Calculated properties

formula & space group & system & experiment & method & remark & result \\
\hline
rhombohedral Zn2SnGeO6 & No. 146 & under uniaxial strain of +1.5% in the [0001] direction & - & PBEsol & - & energy relative to the unstrained cell 1.553 meV/atom; uniaxial stress, positive in tension 3.279 GPa \\
hexagonal WSSe & No. 187 & - & - & PBE+D3(BJ) & - & lattice constant a 3.214 Å; lattice constant c 12.47 Å; density 8.783 g/cm³; mean distance to the nearest neighbour 2.472 Å \\
orthorhombic HfZr3O8 & No. 21 & under biaxial strain of +3% in the (100) plane, other dimensions fixed & - & LDA & without LO-TO splitting & top optical phonon 740 cm-1 \\
KCoF3 & P4/mmm & -1% uniaxial strain along [100] & - & AM05 & - & net moment 0.0 μB/atom \\
trigonal Cd2Mn2SeTe3 & No. 156 & - & - & r2SCAN & - & volume 25 Å³/atom \\
trigonal hafnium(IV) telluride & No. 164 & - & a = 3.949, c = 6.651 Å (octahedral, metal-rich sample) & PBE+D3(BJ) & - & lattice constant a 3.889 Å; lattice constant c 6.567 Å; density 8.375 g/cm³; mean distance to the nearest neighbour 2.872 Å; shortest distance from Te to its first shell of neighbours 2.872 Å; longest distance from Te to its first shell of neighbours 2.872 Å \\
hexagonal Mn2RuCoGe2 & No. 187 & - & - & LDA & - & density of states within about 0.2 eV of the Fermi level 0.742 states/eV per atom; spin polarisation near the Fermi level 1.14 %; largest spin moment on one atom 2.314 μB \\
tetragonal BaCa2Sn3O9 & No. 123 & at the lattice parameters of BaSr2Sn3O9 & - & PBE0@PBE & - & calculated smallest direct gap 4.404 eV \\
monoclinic InAlB2N4 & No. 6 & under biaxial strain of +3% in the (010) plane, other dimensions fixed & - & r2SCAN & - & mean distance to the nearest neighbour 1.640 Å; shortest distance from B to its first shell of neighbours 1.482 Å; longest distance from B to its first shell of neighbours 1.550 Å \\
wurtzite boron monoarsenide & - & ε_biax = -2% in the (0001) plane & unstrained BAs (F-43m): volume = 13.63 Å³/atom (diffraction) & CHGNet 0.3.0 (machine-learned potential) & - & volume 14 Å³/atom \\
CdHgZnS3 & P3m1 & +2% biaxial strain in the (0001) plane, other dimensions held & - & Stillinger-Weber (force field) & - & energy relative to the unstrained cell 10.11 meV/atom; mean in-plane stress, positive in tension 3.382 GPa \\
orthorhombic AuSn2 & No. 61 & ε_biax = +0.75% in the (001) plane & - & LDA & - & density of states within about 0.4 eV of the Fermi level 0.395 states/eV per atom \\